Simulation summary

## MgScY₂ in P4/mmm
PET-MAD-S 1.6 (machine-learned potential) results
formation energy: -0.01 eV per atom

## BiITe in P3m1
LDA results
formation energy: -0.52 eV per atom
measured: formation enthalpy = -82.58 kJ/mol (298 K, EMF data of Aliev and Babanly 2008)

## Al₆Ba₂CuPd in R3̄m
r²SCAN results
formation energy: -0.39 eV per atom

## ClTl in Cmcm
LDA results
remark: doubtful: it includes the strain energy of another functional's geometry
formation energy: -1.02 eV per atom
measured: ClTl (Pm-3m): formation enthalpy = -204.1 kJ/mol (298 K)

## BiInO₂ in P6₃/mmc
r²SCAN results
formation energy: -1.35 eV per atom

## AgH₄NS₄W in I4̄
vdW-DF2 results
formation energy: -0.54 eV per atom

## LiNbO3-type GeO₃Zn
BEEF-vdW results
formation energy: -1.50 eV per atom

## InO₄P in I4₁/amd
r²SCAN results
formation energy: -2.26 eV per atom